Simulation summary

At the GGA-PBEsol level, O_i^0 in B2GaP3 (Cm, No. 8) (vs. pure elements, 24 atoms/cell) shows a defect formation enthalpy ΔHf of -1.74 eV.

According to HISS, Au3Ca3Mg2 (P-31m, No. 162) has a density of states within about 0.4 eV of the Fermi energy of 0.428 states/eV per atom.

At the DD-PBE0 level, AlGaInSb3 (Pm, No. 6) shows a computed maximum gap around the Fermi energy of 0.474 eV and a computed occupied-unoccupied gap of 0.474 eV.

At the HSE level, a (10-10)-oriented CaHgSn surface (P63mc, No. 186) (4.2 Å thick film) shows a density of states within about 0.2 eV of the Fermi energy of 0.268 states/eV per atom.

At the DFT-LDA level, O_i^0 in Pb2S2SeSn (Pm, No. 6) (vs. pure elements, 24 atoms/cell) (remark: doubtful: it includes the strain energy of another functional's geometry) shows a defect formation enthalpy ΔHf of -1.21 eV.

According to HISS, a sheet of Br6Cu2Te (R-3, No. 148) (1 ML) has an ionisation energy of 7.15 eV.

At the HISS level, ClCs2HO (P21/m, No. 11) shows a computed energy band gap of 5.82 eV.

At the vdW-DF2 level, Co6GeMn4Si (Amm2, No. 38) shows a magnetization M of 1.51 μ_B/atom.

At the PET-OMAD-S (machine-learned potential) level, a (010)-oriented Ag3Al2Ga surface (Pmmn, No. 59) (17.5 Å thick film) shows a surface energy of 1.09 J m⁻².

At the TASK level, a (001)-oriented Si6Ti2V surface (C222, No. 21) (19.4 Å thick film) shows a density of states within about 0.2 eV of the Fermi energy of 0.386 states/eV per atom.

At the v2-sregTM level, a (001) film of Ir2Rh (about 11 Å thick) shows a work function of 5.38 eV.

At the HSE level, the (110) surface of Sc4CoNi3 (P4/mmm) (8.8 Å film) (remark: doubtful) shows a work function of 3.68 eV.

At the GGA-PBEsol level, C2Cu2N2SSe (Pm, No. 6) shows a volume of 17.8 Å³/atom.

According to r²SCAN, a (11-20)-oriented CGe5Si4 surface (R3m, No. 160) (5.7 Å thick film) has a nearest-neighbor distance averaged over all atoms of 2.224 angstrom, a height difference between the highest and lowest nuclei in the film of 4.823 angstrom and a shortest interatomic contact of 1.588 angstrom.

According to GGA-PBEsol, Y2ScGaC2O2 (P2/m) has a hole effective mass (harmonic mean over directions) of 0.689 m₀ and an enthalpy of mixing ΔH_mix from the R-3m end members YScCO and YGaCO of 38.5 meV per atom.

At the PET-OMat-S (machine-learned potential) level, Va_Ti^0 (site 2 of 2) in C3Si2Ti (Cm, No. 8) (vs. pure elements, 48 atoms/cell) shows a defect formation enthalpy ΔHf of 5.74 eV.

According to HSE, Ga substituting for Ge (site 2 of 3) in La2PdAu3Ge4 (P-4m2) (1 in 16) has a density of states within about 0.4 eV of the Fermi energy of 0.354 states/eV per atom.

According to HSE, Au_Zn in LaSiZn (P-6m2, No. 187) (1-in-8 replacement) has a density of states within about 0.4 eV of the Fermi energy of 0.499 states/eV per atom.

According to r2SCAN+rVV10, Pb_Sb in Br6Li2RbSb (R-3, No. 148) (1-in-4 replacement) has a cell spin magnetic moment of 1 μB and a largest local spin magnetic moment μ_spin of 0.172 μB.

At the MACE-MPA-0 (machine-learned potential) level, Va_Cd^0 (site 3 of 4) in Cd4MgS3Se2 (P1, No. 1) (vs. pure elements, 30 atoms/cell) shows a defect formation enthalpy ΔHf of 2.52 eV.

At the GGA-PBEsol level, a (100)-oriented SrZn3 surface (Pmmn, No. 59) (6.4 Å thick film) shows a surface energy of 0.80 J m⁻².

According to SevenNet-0+D3(BJ) (machine-learned potential), Sn substituting for P in K2BaMgP2O8 (P-3m1) (1 in 6) has an energy of substitution of 6.75 eV.

According to GGA-PBEsol, Ni_As^0 in AsCoNi (Pnma, No. 62) (vs. pure elements, 24 atoms/cell) has a defect formation enthalpy ΔHf of 2.54 eV.

At the HSE level, a (111)-oriented I6Rb2Re surface (Fm-3m, No. 225) (13.0 Å thick film) (remark: not the ground state) shows a largest local spin magnetic moment μ_spin of 2.416 μB.

At the HSE level, Ge_As in AsHfPTi (P-3m1, No. 164) (1-in-8 replacement) shows a density of states within about 0.4 eV of the Fermi energy of 0.263 states/eV per atom.

At the MACE-MPA-0 (machine-learned potential) level, AlAs4GaIn3P (C2, No. 5) shows a compression modulus of 61 GPa.

At the DFT-LDA level, In_Ga in hexagonal GaTe (P63/mmc, No. 194) (1-in-16 replacement) shows a density of states within about 0.4 eV of the Fermi energy of 0.043 states/eV per atom.

According to HSE, Cl substituting for O (2-fold site) in Rb3NaW2O8 (P-3m1) (1 in 24) (remark: doubtful: it includes the strain energy of another functional's geometry) has an energy of substitution of 2.86 eV.

At the MACE-MPA-0 (machine-learned potential) level, Al4CuIr2 (R-3m, No. 166) shows a compression modulus of 164 GPa.

Experimentally, LaO4V (P21/c) has an optical gap of 3.4 eV (roughly, from a Tauc plot that assumes an indirect gap, at room temperature, by diffuse reflectance, on a polycrystal). At the HSE level, tetragonal LaO4V (I41/amd, No. 141) shows a computed energy band gap of 4.65 eV.

At the rev-vdW-DF2 level, Se_S^0 in In3SSe2 (C2/m, No. 12) (calculated in a cell of 36 atoms) shows a computed maximum gap around the Fermi energy of 1.025 eV and a computed occupied-unoccupied gap of 1.025 eV.

At the r2SCAN+D3(BJ) level, AlGaInP3 (Cmc21, No. 36) shows a volume of 21.7 Å³/atom.